Computed values

Formula	Space group	Case	Theory	Remark	top zone-centre optical mode [cm^-1]	expt.
InAl2As3 (indium aluminum arsenide)	P3m1, #156	+0.8% uniaxial deformation along [0001]	SevenNet-l3i5 (machine-learned potential)	without LO-TO splitting	337	-
lanthanum hexaboride	Pm-3m, #221	-	r²SCAN	without LO-TO splitting	1258	highest zone-centre phonon 1258 cm⁻¹ (single crystal, A1g mode, highest of the Raman-active modes, Raman scattering)
Ca6SnO8 (calcium tin oxide)	Fm-3m, #225	-	PBEsol	without LO-TO splitting	522	-
strontium peroxide	I4/mmm, #139	-	r2SCAN+rVV10	without LO-TO splitting	935	highest zone-centre phonon 865 cm⁻¹ (powder, Raman)
LaYGa2S6 (lanthanum yttrium gallium sulfide)	P4/mmm, #123	-	SevenNet-l3i5 (machine-learned potential)	without LO-TO splitting	361	-
carbon dioxide	C222_1, #20	-	PBEsol	without LO-TO splitting	1257	CO2 (alpha-CO2 (cubic), Pa-3): highest zone-centre phonon 2344 cm⁻¹ (film, 65 K, infrared transmission spectroscopy)
B20 cobalt monosilicide	-	-	PBE	without LO-TO splitting	424	highest zone-centre phonon 420 cm⁻¹ (single crystal, infrared reflectivity)
2H delafossite copper indium oxide	-	+3.6% shear deformation between [11-20] and [0001]	vdW-DF-cx	without LO-TO splitting	695	unstrained CuInO2 (3-layer polytype, R-3m): highest zone-centre phonon 678 cm⁻¹ (powder, Raman)
CdZnS2 (cadmium zinc sulfide)	P3m1, #156	-	revPBE	without LO-TO splitting	299	-
L12 scandium trialuminide	-	-	PET-OMat-S (machine-learned potential)	without LO-TO splitting	329	-
Sc2MgSnO6 (scandium magnesium tin oxide)	P-6m2, #187	-	MACE-MPA-0+D3(BJ) (machine-learned potential)	without LO-TO splitting	670	-
titanium orthosilicate	Cmmm, #65	-	MACE-MPA-0+D3(BJ) (machine-learned potential)	without LO-TO splitting	853	-
CuZnSTe	R3m, #160	-	MACE-MPA-0 (machine-learned potential)	without LO-TO splitting	266	-
InAlN2 (indium aluminum nitride)	P3m1, #156	at 6 GPa	PBEsol	without LO-TO splitting	743	-
GaBP2	P3m1	+2% biaxial strain in the (0001) plane, other dimensions held	PBEsol	without LO-TO splitting	695	-
Ga6AsN5	P31m, #157	-	SevenNet-0 (machine-learned potential)	without LO-TO splitting	477	-
KBiZr2O6 (potassium bismuth zirconium oxide)	P4/mmm, #123	-	CHGNet 0.3.0 (machine-learned potential)	without LO-TO splitting	715	-
1T-hafnium diselenide	-	-	LDA	without LO-TO splitting	220	-
Tl2SiF6	Fm-3m	-2% biaxial strain in the (111) plane	PBEsol	without LO-TO splitting	703	unstrained Tl2SiF6 (Fm-3m): highest zone-centre phonon 690 cm⁻¹ (powder, ATR infrared spectroscopy)
HfZr2NbO8 (hafnium zirconium niobium oxide)	Cm, #8	-	SevenNet-0 (machine-learned potential)	without LO-TO splitting	625	-
Ti-Cr-Fe-Cu compound Ti4CrFe2Cu	R3m, #160	-	SevenNet-0 (machine-learned potential)	without LO-TO splitting	250	-
Pb2SiO4	I4/mmm	-	SevenNet-l3i5 (machine-learned potential)	without LO-TO splitting	642	-
CuPt-ordered Ga2PAs	-	+1.5% (11-20) biaxial strain	GFN1-xTB (tight binding)	without LO-TO splitting	288	-
WSSe	-	freestanding sheet	WC	without LO-TO splitting	414	-
Nb-Ru-Co compound Nb2RuCo	P4/mmm, #123	-	PBEsol	not the ground state; without LO-TO splitting	218	-
copper gallium oxide	R3m, #160	-	SevenNet-0 (machine-learned potential)	without LO-TO splitting	556	CuGaO2 (rhombohedral delafossite, R-3m): highest zone-centre phonon 729 cm⁻¹ (Raman spectroscopy)
InSbO2Se2	Cmmm, #65	-	MACE-MPA-0 (machine-learned potential)	doubtful: it relaxed to a cell whose proportions differ from the given one's by over 8%; without LO-TO splitting	631	-
double perovskite barium yttrium tantalate	Fm-3m, #225	-	PET-OMAD-S (machine-learned potential)	without LO-TO splitting	806	-
GeSe	-	sheet, -1% biaxial strain in its plane	PW91	without LO-TO splitting	223	-
Pb2FeTeO6	Fm-3m, #225	-	SevenNet-l3i5 (machine-learned potential)	without LO-TO splitting	709	-
MoSiC2	P3m1	+1.6% biaxial strain in the (0001) plane	PET-OMat-S (machine-learned potential)	without LO-TO splitting	743	-
Ge3Hf3N8	P-6, #174	-	PET-OMAD-S+D3(BJ) (machine-learned potential)	without LO-TO splitting	880	-